Computed values

orthorhombic CSi₂O₆ [#21] by DFT-PBEsol -> volume 11.6 Å³ per atom
cubic Ba₂ZrTiO₆ [#225], at a pressure of 6 GPa by rigid-ion Morse (force field) -> volume 13.3 Å³ per atom
tetragonal Ca₂In₂O₅ [#139] by DFT-PBEsol -> volume 14.8 Å³ per atom
trigonal CoCu₇In₄ [#164] by DFT-r2SCAN -> volume 14.6 Å³ per atom
Co [Fm-3m], +2.4% biaxial strain in the (001) plane by PET-OMat-S (machine-learned potential) -> volume 11.1 Å³ per atom; vs lab value: unstrained Co (Fm-3m): volume = 11.13 Å³/atom (diffraction)
WS3 [P4/nmm], at 1 GPa by PBE+D3(BJ) -> volume 27.3 Å³ per atom
Ga4TeSe3 [P3m1] by PBE+D3(BJ) -> volume 25.9 Å³ per atom
RuNiGe2 [P4/mmm] by DFT-PBE -> volume 13.5 Å³ per atom
cubic Mo₂Co [#225] by SevenNet-l3i5 (machine-learned potential) (remark: not the ground state) -> volume 15.8 Å³ per atom
2H-ZnS by DFT-PBE -> volume 20.3 Å³ per atom; vs lab value: volume = 19.81 Å³/atom (diffraction)
rhombohedral Ag₃CuI₄ [#166] by GFN1-xTB (tight binding) -> volume 27.7 Å³ per atom
rhombohedral LiAlF₄ [#166], at a pressure of 2.5 GPa by DFT-PBE -> volume 9.6 Å³ per atom
Zr2GeSiO8 [I-4], +1.2% uniaxial strain along [110] by PW91 -> volume 10.5 Å³ per atom
orthorhombic InAlPAs [#25], at a pressure of 1 GPa by PET-OMAD-S (machine-learned potential) -> volume 23.7 Å³ per atom
cubic perovskite CsHgF₃ [#221] by DFT-r2SCAN -> volume 19.3 Å³ per atom; vs lab value: volume = 19.09 Å³/atom (diffraction)
Ge3Si3N8 [Cc] by MACE-MPA-0 (machine-learned potential) -> volume 11.7 Å³ per atom
dhcp Pd [P63/mmc] by optB88-vdW -> volume 15.3 Å³ per atom; vs lab value: Pd (Fm-3m): volume = 14.75 Å³/atom (diffraction)
trigonal CdZnSeTe [#156] by Stillinger-Weber (force field) -> volume 28.1 Å³ per atom
trigonal Ga₄PAs₂Sb [#156] by DFT-r2SCAN -> volume 23.6 Å³ per atom
tetragonal CaBaZr₂O₆ [#123] by DFT-r2SCAN -> volume 14.4 Å³ per atom
InVSe4 [P3m1], no spin by PBE+D3(BJ) -> volume 21.1 Å³ per atom
HfZrGe2O8 [P422], +2.4% biaxial strain in the (001) plane by PET-OMAD-S (machine-learned potential) -> volume 10.5 Å³ per atom
monoclinic MgZrO₃ [#8], biaxially strained by -2.4% in the (001) plane by DFT-r2SCAN -> volume 11.7 Å³ per atom
tetragonal CuMnSb [#119], under uniaxial strain of -1.5% in the [100] direction by DFT-PBEsol -> volume 17.7 Å³ per atom